DFT results

HSE06 predicts that FeGe (space group I4/mmm) has a calculated band gap E_g of 0.00 eV. Experiment gives FeGe (hexagonal kagome (CoSn type), P6/mmm) a band gap of 0 eV (metallic, no gap). r2SCAN+rVV10 predicts that monoclinic La8P4Se3 (space group #12) has a calculated band gap E_g of 0.00 eV. HSE06 predicts that Dion–Jacobson layered perovskite CsLaTa2O7 has a calculated band gap E_g of 3.83 eV. r2SCAN+rVV10 gives Hg2In2PaI6 (space group C2/m) a calculated band gap E_g of 1.10 eV. HSE06 predicts that triclinic Li3V5O10 (space group #2) has a calculated band gap E_g of 2.35 eV. HSE06 gives cubic Fr2UBr6 (space group #225) a calculated band gap E_g of 3.04 eV. HSE06 predicts that monoclinic (H3O)Ag(HSO4)2 (space group #14) has a calculated band gap E_g of 5.60 eV. HSE06 predicts that monoclinic C7H2BrCl2N (space group #14) has a calculated band gap E_g of 4.24 eV. HSE06 predicts that hexagonal ZrAgIn (space group #187) has a calculated band gap E_g of 0.00 eV. HSE06 gives triclinic C10H12Cl2N4O2Zn (space group #2) a calculated band gap E_g of 4.19 eV. HSE06 predicts that Cs2Ca2Be3F12 (space group P213) has a calculated band gap E_g of 9.43 eV. HSE06 predicts that tetragonal LiClO2 (space group #138) has a calculated band gap E_g of 4.39 eV. HSE06 gives monoclinic Zr2TiN2 (space group #12) a calculated band gap E_g of 0.00 eV. HSE06 predicts that SrPtH2Cl8 (space group P-1) has a calculated band gap E_g of 3.05 eV. r2SCAN+rVV10 gives tetragonal Ni5SbSe2 (space group #139) a calculated band gap E_g of 0.00 eV. HSE06 predicts that rhombohedral Pu2Br4F (space group #166) has a calculated band gap E_g of 0.00 eV.